rhombohedral BAlNSb [R3m], at 4 GPa by DFT-PBEsol → volume 13 Å³/atom
orthorhombic Ga4TeSeS2 [Fmm2], ε_[001] = -0.5%, uniaxial by DFT-PBEsol → volume 22 Å³/atom
trigonal Mo3CrN4 [P-3m1], ε_[1-100] = +0.8%, uniaxial by DFT-PBEsol → volume 9 Å³/atom
cubic SrNbO3 [Pm-3m] by SevenNet-0 (machine-learned potential) → volume 14 Å³/atom [experiment: SrNbO3 (Pnma): volume 13.07 Å³/atom (diffraction)]